Simulation summary

Within PBE0-1/3, monoclinic ordered Ga0.6Al0.4P [C2] is found to have a theoretical largest eigenvalue gap in the neighborhood of the Fermi level of 3.418 eV and a theoretical E_LUMO − E_HOMO of 3.418 eV.

Mn substituting for Mo in scheelite-type BaMoO4 [I41/a] (1 in 4) was studied in GW (G0W0 from HSE06) (remark: doubtful), where its theoretical largest eigenvalue gap in the neighborhood of the Fermi level equals 3.233 eV. In experiments on BaMoO4 (I41/a), the optical gap is 4.43 eV (at an unstated temperature, by optical absorption, on a single crystal).